Calculated properties

CdSc2O4 [Fd-3m] by DFT-PBEsol → mean electron effective mass 0.35 m_e
Zr2NbN3 [Immm], on the lattice of Ti2NbN3 by WC → density of states within about 0.2 eV of the Fermi level 0.313 states/eV per atom
WRu6 [I4/mmm] by PET-OMat-S (machine-learned potential) → lowest optical phonon at the zone centre (negative if imaginary) 81.33 cm⁻¹
TiMoN2 [R-3m], under 3 GPa pressure by DFT-PBE → change in volume -0.961 %
Bi2ScAlO6 [P-6m2] by SevenNet-0 (machine-learned potential) → lowest optical phonon at the zone centre (negative if imaginary) 51.11 cm⁻¹
LuScTa2O8 [P2], ε_biax = -2.25% in the (001) plane, all other strains zero by DFT-PBEsol → calculated band gap 4.13 eV
Sb3GaAs4 [P3m1] by DFT-PBEsol → density of states within about 0.2 eV of the Fermi level 0.330 states/eV per atom
w-BN, under uniaxial strain of +2% in the [11-20] direction by HSE06@PBE → calculated band gap 6.58 eV; vs experiment: unstrained BN (hexagonal, P63/mmc): band gap 6.4 eV (approximate)
Ta2NbN3 [Imm2], under uniaxial strain of -0.75% in the [010] direction by PET-MAD-S 1.6 (machine-learned potential) → energy relative to the unstrained cell 1.207 meV/atom, uniaxial stress, positive in tension -4.924 GPa
AsNbTe4, sheet by PET-OMat-S (machine-learned potential) → formation energy -0.08 eV/atom
RuSi2 [Fm-3m] by DFT-PBEsol → volume 14.9 Å³/atom
MgTe [F-43m] by rSCAN → calculated smallest direct gap 3.012 eV; vs experiment: band gap 3.6 eV
Ir3Pb [Pm-3m] by MS2 → density of states within about 0.2 eV of the Fermi level 1.303 states/eV per atom
cubic Na3SbSe4 [I-43m], -1.2% isotropic strain within the (001) plane by GW (G0W0@PBE) → calculated smallest direct gap 2.023 eV
ordered AlP0.5As0.5 [R3m], -1.2% isotropic strain within the (0001) plane by GFN1-xTB (tight binding) → lowest optical phonon at the zone centre (negative if imaginary) 64.67 cm⁻¹
Nb3P [I-42m], at 5 GPa by DFT-PBEsol → lattice constant a 10.11 Å, lattice constant c 4.928 Å, density 8.176 g/cm³, mean distance to the nearest neighbour 2.542 Å, shortest distance from P to its first shell of neighbours 2.527 Å, longest distance from P to its first shell of neighbours 2.562 Å; vs experiment: Nb3P (P42/n) at ambient pressure: density 7.875 g/cm³ (X-ray)
Cs3FBr2 [P-6m2] by HSE03 → calculated band gap 5.14 eV
ScFe4Ni5Al2 [P4/mmm] by DFT-PBE → net magnetic moment 0.86 μB/atom
ordered W0.75Mo0.25O3 [I4mm], +1.2% isotropic strain within the (001) plane by DFT-PBEsol → energy relative to the unstrained cell 5.400 meV/atom, mean in-plane stress, positive in tension 5.459 GPa
AlNbO4 [P-4m2] by GW (G0W0@PBEsol) → calculated band gap 3.62 eV
Sr3HfTi2O9 [Cmmm], under 2 GPa pressure by PET-MAD-S 1.6 (machine-learned potential) → volume 12.5 Å³/atom
LiC [Immm], +1.5% isotropic strain within the (001) plane by DFT-PBEsol → energy relative to the unstrained cell 1.366 meV/atom, mean in-plane stress, positive in tension 1.803 GPa
Pt3IrAl4 [R3], under uniaxial strain of -2% in the [0001] direction by DFT-PBEsol → volume 14.2 Å³/atom
Ti3Ru5 [Im-3m], lattice fixed to that of Ti3Fe5 by DFT-PBEsol → net magnetic moment 0.09 μB/atom